First-principles data

crystal  space group  expt.  method  remark  result
CsGd(CO₃)₂  P-1, triclinic  -  r2SCAN and HSE06  -  electronic part of the relative permittivity (ε_el) 2.76; ionic contribution to the dielectric constant 5.04; optical index n 1.66; optical anisotropy Δn 0.073; sub-gap reflectivity R 0.062; electronic dipole polarizability 12.6 Å³ per formula unit
YbMoO₄Cl  P-1, triclinic  -  r2SCAN and HSE06  -  electronic part of the relative permittivity (ε_el) 3.44; ionic contribution to the dielectric constant 5.41; optical index n 1.85; optical anisotropy Δn 0.071; sub-gap reflectivity R 0.089; electronic dipole polarizability 12.7 Å³ per formula unit
zircon-type EuCrO₄  -  -  HSE06  -  electronic part of the relative permittivity (ε_el) 5.88; optical index n 2.42; optical anisotropy Δn 0.699; sub-gap reflectivity R 0.173; electronic dipole polarizability 12.6 Å³ per formula unit
WMoTe₄  Cmm2, orthorhombic  -  HSE06  -  electronic part of the relative permittivity (ε_el) 13.7; optical index n 3.71; optical anisotropy Δn 1.484; sub-gap reflectivity R 0.331; electronic dipole polarizability 30.5 Å³ per formula unit
SrCuN  Pnma  -  r2SCAN  -  electronic part of the relative permittivity (ε_el) 9.00; ionic contribution to the dielectric constant 6.64; optical index n 3.00; optical anisotropy Δn 0.321; sub-gap reflectivity R 0.250; electronic dipole polarizability 9.25 Å³ per formula unit
Ba₂SrCaSb₂O  Immm, orthorhombic  -  HSE06  -  electronic part of the relative permittivity (ε_el) 7.48; optical index n 2.73; optical anisotropy Δn 0.214; sub-gap reflectivity R 0.216; electronic dipole polarizability 35.8 Å³ per formula unit
Sr₅ZrTi₄O₁₅  R-3m, rhombohedral  -  r2SCAN  has imaginary modes  electronic part of the relative permittivity (ε_el) 5.28; optical index n 2.30; optical anisotropy Δn 0.003; sub-gap reflectivity R 0.155; electronic dipole polarizability 43.4 Å³ per formula unit; highest LO frequency of the IR-active modes 838 cm-1
KNaReH₉  Pnma, orthorhombic  -  HSE06  -  electronic part of the relative permittivity (ε_el) 2.86; optical index n 1.69; optical anisotropy Δn 0.009; sub-gap reflectivity R 0.066; electronic dipole polarizability 11.3 Å³ per formula unit
BaAu2GeSe2S2  C2  -  r2SCAN and r2SCAN+rVV10  -  electronic part of the relative permittivity (ε_el) 6.79; ionic contribution to the dielectric constant 5.82; optical index n 2.61; optical anisotropy Δn 0.299; sub-gap reflectivity R 0.198; electronic dipole polarizability 32.9 Å³ per formula unit
MgZn₂IrO₆  R3, rhombohedral  -  HSE06  -  electronic part of the relative permittivity (ε_el) 6.85; optical index n 2.62; optical anisotropy Δn 0.114; sub-gap reflectivity R 0.200; electronic dipole polarizability 16.5 Å³ per formula unit
BaFe4O7  P63/m  -  HSE06  -  electronic part of the relative permittivity (ε_el) 4.64; optical index n 2.15; optical anisotropy Δn 0.032; sub-gap reflectivity R 0.134; electronic dipole polarizability 20.9 Å³ per formula unit
CuCoSnS₄  Imma, orthorhombic  -  r2SCAN  -  electronic part of the relative permittivity (ε_el) 12.1; ionic contribution to the dielectric constant 2.79; optical index n 3.48; optical anisotropy Δn 0.020; sub-gap reflectivity R 0.307; electronic dipole polarizability 23.5 Å³ per formula unit
Al₄V₂O₉  P-3c1, trigonal  -  HSE06  -  electronic part of the relative permittivity (ε_el) 3.73; optical index n 1.93; optical anisotropy Δn 0.047; sub-gap reflectivity R 0.101; electronic dipole polarizability 15.5 Å³ per formula unit
Sr2CdWO6  P21/c  -  HSE06  -  electronic part of the relative permittivity (ε_el) 4.10; optical index n 2.02; optical anisotropy Δn 0.015; sub-gap reflectivity R 0.115; electronic dipole polarizability 16.6 Å³ per formula unit
NdS₂  P2₁/c, monoclinic  -  r2SCAN  -  electronic part of the relative permittivity (ε_el) 8.14; ionic contribution to the dielectric constant 10.7; optical index n 2.85; optical anisotropy Δn 0.364; sub-gap reflectivity R 0.231; electronic dipole polarizability 11.2 Å³ per formula unit
Nb2NiRuSn2  I-42d  -  r2SCAN  -  electronic part of the relative permittivity (ε_el) 24.4; ionic contribution to the dielectric constant 10.9; optical index n 4.94; optical anisotropy Δn 0.005; sub-gap reflectivity R 0.440; electronic dipole polarizability 23.8 Å³ per formula unit
SeF  P1  -  HSE06  -  electronic part of the relative permittivity (ε_el) 4.21; optical index n 2.05; optical anisotropy Δn 0.657; sub-gap reflectivity R 0.119; electronic dipole polarizability 5.00 Å³ per formula unit
Y₃IrO₇  Cmcm, orthorhombic  -  r2SCAN and HSE06  -  electronic part of the relative permittivity (ε_el) 5.03; optical index n 2.24; optical anisotropy Δn 0.041; sub-gap reflectivity R 0.147; electronic dipole polarizability 19.5 Å³ per formula unit; highest LO frequency of the IR-active modes 730 cm-1
Sr4GeP4  P42/nmc  -  r2SCAN and r2SCAN+rVV10  -  electronic part of the relative permittivity (ε_el) 7.78; ionic contribution to the dielectric constant 7.97; optical index n 2.79; optical anisotropy Δn 0.048; sub-gap reflectivity R 0.223; electronic dipole polarizability 40.3 Å³ per formula unit
2H-CuAlO₂  -  CuAlO2 (R-3m): electronic permittivity = 3.6 (single crystal, along c, refractive index from interference fringes)  r2SCAN  -  electronic part of the relative permittivity (ε_el) 5.25; ionic contribution to the dielectric constant 3.79; optical index n 2.29; optical anisotropy Δn 0.359; sub-gap reflectivity R 0.154; electronic dipole polarizability 5.54 Å³ per formula unit
ZrSnF₆  Fm-3m, cubic  -  HSE06  -  electronic part of the relative permittivity (ε_el) 2.21; optical index n 1.49; optical anisotropy Δn 0.000; sub-gap reflectivity R 0.038; electronic dipole polarizability 11.8 Å³ per formula unit
RbLiSe  P4/nmm, tetragonal  -  r2SCAN and r2SCAN+rVV10  -  electronic part of the relative permittivity (ε_el) 3.78; ionic contribution to the dielectric constant 3.86; optical index n 1.94; optical anisotropy Δn 0.046; sub-gap reflectivity R 0.103; electronic dipole polarizability 8.95 Å³ per formula unit
CuScS₂  C2/m, monoclinic  -  r2SCAN  -  electronic part of the relative permittivity (ε_el) 9.05; ionic contribution to the dielectric constant 7.98; optical index n 3.01; optical anisotropy Δn 0.121; sub-gap reflectivity R 0.251; electronic dipole polarizability 12.6 Å³ per formula unit
Ca₄SnS₅  I4/mmm, tetragonal  -  r2SCAN  has imaginary modes  electronic part of the relative permittivity (ε_el) 8.47; optical index n 2.91; optical anisotropy Δn 0.794; sub-gap reflectivity R 0.239; electronic dipole polarizability 40.0 Å³ per formula unit; highest LO frequency of the IR-active modes 338 cm-1